Simulation summary

We ran DFT-r2SCAN on bismuth scandium oxide (Bi3ScO6) (space group R-3) and found that its cell volume per atom is 16.1 Å³/atom.
When strontium cobalt palladium oxide (Sr2CoPdO4) (space group I4/mmm) is calculated with r²SCAN+U, the cell volume per atom is 13.7 Å³/atom.
We ran DFT-r2SCAN on the (1 1 0) face of Ti-Mn-Pd-In compound Ti8MnPd3In4 (space group P4/mmm) and found that its surface energy per unit area is 1.40 J/m2.
When the Ta-Mn-Cu compound Ta2Mn3Cu (space group P63/mmc) is calculated with DFT-r2SCAN, the maximum atomic magnetic moment μ_max is 2.98 Bohr magnetons, the volume magnetization μ_0M is 0.00 T, the magnitude of the spin polarisation P at the Fermi energy is 0.00 % and the energy of the lowest non-ferromagnetic order relative to the ferromagnetic state is -152 meV per magnetic atom.
When chromium ruthenium telluride (CrRuTe3) (space group Pm) is calculated with PET-OMat, harmonic, on a structure that the potential relaxed and DFT didn't, the lowest Γ-point optical phonon frequency from a machine-learned potential (negative if imaginary) is 10 cm-1, the highest Γ-point phonon frequency without LO-TO splitting (machine-learning potential) is 236 cm-1, the MLIP-predicted frequency of the softest cell-doubling mode (negative for an unstable mode) is 5 cm-1, the wavenumber of the largest imaginary mode from a machine-learned force field (written as negative, 0 if absent) is 0 cm-1, the MLIP maximum phonon frequency is 240 cm-1 and the average phonon frequency from a machine-learning interatomic potential is 141 cm-1.
When LiNb24O24 (space group Pm-3m) (no spin) is calculated with DFT-r2SCAN, the E_form is -2.18 eV/atom.
When SrGeO2 (space group Cc) is calculated with DFT-r2SCAN, the E_form is -2.16 eV/atom.
We ran r²SCAN+rVV10 on BiNbSbSe6 (space group P-1) and found that its mass per unit volume is 6.27 g/cm³, its energy relative to competing phases is 41 meV per atom and its E_coh is 3.66 eV/atom.
We ran DFT-HSE06 on radium telluride (RaTe3) (space group P4bm) and found that its theoretical smallest direct gap is 1.35 eV and its theoretical band gap with SOC is 1.27 eV.
When gallium selenide (Ga2Se) (space group Pc) is calculated with r²SCAN+rVV10, the cell volume per atom is 23.2 Å³/atom.
When Sr2Mo2O5 (space group C2/c) is calculated with DFT-r2SCAN, the net magnetic moment μ is 0.00 μB/atom.
When the Ti-W-Mn compound Ti2W8Mn5 (space group P42/mnm) is calculated with DFT-r2SCAN (remark: the magnetic order is undecided), the net magnetic moment μ is 0.14 μB/atom.
When iridium germanide (Ir4Ge3) (space group Cmcm) is calculated with DFT-r2SCAN, the net magnetic moment μ is 0.00 μB/atom.
When lanthanum magnesium germanide (La2Mg3Ge3) (space group Pbam) is calculated with DFT-r2SCAN, the E_form is -0.64 eV/atom.
We ran DFT (LDA) on the Ca-Ir-Al compound CaIrAl2 (space group Cmcm) and found that its dimensionless spin-fluctuation-mediated repulsion μₛ is 0.09.
When the Ba-Cu-Ga compound Ba3Cu2Ga (space group Cmcm) is calculated with DFT-r2SCAN, the cell volume per atom is 32.8 Å³/atom.
We ran DFT-r2SCAN on tungsten rhenium boride (WReB4) (space group P-6m2) and found that its mass per unit volume is 12.31 g/cm³, its energy relative to competing phases is 18 meV per atom, its E_coh is 7.11 eV/atom and its DOS at E_F is 0.26 per eV per atom.
When Mg11Mn7Fe2GaRhSnGe7O40 (space group R3m) is calculated with r²SCAN+U, the E_form is -2.30 eV/atom.
We ran r²SCAN+U on FeMoO4 (space group P21) and found that its maximum atomic magnetic moment μ_max is 3.90 Bohr magnetons, its volume magnetization μ_0M is 0.18 T and its energy of the lowest non-ferromagnetic order relative to the ferromagnetic state is -84.5 meV per magnetic atom.
When Ba2Sn (space group Pnma) is calculated with DFT-HSE06, the theoretical smallest direct gap is 0.36 eV.
We ran DFT-r2SCAN on silver zinc oxide (Ag3ZnO2) (space group P-3m1) and found that its cell volume per atom is 13.1 Å³/atom.
We ran DFT-r2SCAN on magnesium tantalum oxide (MgTa2O4) (space group Pm) (NM calculation) and found that its E_form is -2.51 eV/atom.
We ran DFT-r2SCAN on barium cobalt niobium nitride (BaCo2NbN3) (space group P21/m) and found that its cell volume per atom is 13.8 Å³/atom.
When lithium tantalum niobium nitride (LiTaNb2N4) (space group Pnnm) is calculated with DFT-r2SCAN, the net magnetic moment μ is 0.00 μB/atom.
We ran DFT-r2SCAN on the Sm-Co-Be compound SmCo2Be2 (space group I4/mmm) and found that its mass per unit volume is 6.97 g/cm³ and its DOS at E_F is 0.24 per eV per atom.
When the (0 0 1) face of strontium cobalt phosphide (SrCo5P3) (space group Cmcm) is calculated with DFT-r2SCAN, the work function is 2.55 eV.
When iron aluminum boride (FeAlB4) (space group P6/mmm) is calculated with DFT-r2SCAN, the mass per unit volume is 4.26 g/cm³, the E_coh is 5.57 eV/atom and the DOS at E_F is 0.132 per eV per atom.
We ran r²SCAN+U on manganese cordierite Mn2Al4Si5O18 (remark: the magnetic order is undecided) and found that its net magnetic moment μ is 0.00 μB/atom.
When Mg8GeSi3O16 (space group Pm) is calculated with DFT-r2SCAN, the cell volume per atom is 10.5 Å³/atom.
In experiments on LaMn2Si2 (I4/mmm), the ordered moment is 2.4 μB (for Mn, roughly, the total moment in a canted structure, at 2 K, by neutron diffraction) and the saturation moment per atom is 0.616 μB (ThCr2Si2 type, powder, 4.2 K, at 20 kOe, Faraday method). We ran DFT-r2SCAN on LaMn2Si2 (space group I4/mmm) and found that its maximum atomic magnetic moment μ_max is 3.53 Bohr magnetons, its volume magnetization μ_0M is 0.00 T, its magnitude of the spin polarisation P at the Fermi energy is 0.00 % and its energy of the lowest non-ferromagnetic order relative to the ferromagnetic state is -127 meV per magnetic atom.
When lithium cobalt oxide (Li5CoO4) (space group P2/c) is calculated with DFT-HSE06, the theoretical energy band gap is 3.71 eV.
We ran r²SCAN+U on manganese technetium oxide (MnTcO3) (space group Pnma) and found that its modulus of rigidity (G) is 85 GPa and its Young's modulus E is 224 GPa.